Crystal & Space group & System & Functional & Remark & Result & experimental value \\
\hline
zincblende SiGe & - & sheared by +1.5% between the [001] and [110] axes & HSE06 hybrid DFT & - & theoretical smallest direct gap 2.508 eV & - \\
BaSr2ZnSi2O8 & P-3m1 & under biaxial strain of -1.5% in the (11-20) plane & HSE06 hybrid DFT & - & theoretical smallest direct gap 6.630 eV & - \\
NaCaLaBr6 & P3 & -1.5% biaxial strain in the (11-20) plane & mBEEF & - & theoretical smallest direct gap 3.428 eV & - \\
α-AgGaO2 & R-3m & -1% uniaxial strain along [0001] & HSE06 hybrid DFT & - & theoretical smallest direct gap 3.565 eV & unstrained AgGaO2 (Pna21): band gap 2.19 eV (powder) \\
YZnAsO & R-3m & - & HSE06 hybrid DFT & - & theoretical smallest direct gap 1.558 eV & YZnAsO (P4/nmm): band gap 1.9 eV (optical) \\
Na3Ag2AuCl6 & C2/m & - & BEEF-vdW & - & theoretical smallest direct gap 3.279 eV & - \\
ScInGaN3 & P3m1 & -0.75% strain applied along the [0001] axis & r2SCAN meta-GGA & - & theoretical smallest direct gap 2.268 eV & - \\
Ag2In2SeS3 & C2 & +0.5% biaxial strain in the (001) plane & HSE12 & - & theoretical smallest direct gap 1.726 eV; energy difference ΔE with respect to the unstrained lattice 0.257 meV per atom; mean in-plane stress (negative in compression) 0.322 GPa & - \\
CdZn3O4 & P-4m2 & - & DFT-LDA & - & theoretical smallest direct gap 0.216 eV & CdZn3O4 (alloy, P63mc): band gap 2.46 eV (film, near-band-edge luminescence) \\
CdSiAs2 (cadmium silicon arsenide) & P-4m2 & - & HSE06 hybrid DFT & doubtful & theoretical smallest direct gap 0.289 eV & CdSiAs2 (chalcopyrite, I-42d): band gap 1.6 eV (298 K) \\
NaLaGeO4 & P4/nmm & on the lattice of NaLaHfO4 & HSE06 hybrid DFT & - & theoretical smallest direct gap 2.527 eV & - \\
SrGeBr6 & Fm-3m & - & HSE06 hybrid DFT & - & theoretical smallest direct gap 1.346 eV; G_VRH 5.80 GPa; isotropic Young's modulus in the Voigt–Reuss–Hill (VRH) scheme 15.81 GPa; elastic tensor component C11 46.11 GPa; elastic tensor component C12 5.70 GPa; elastic tensor component C44 1.61 GPa & - \\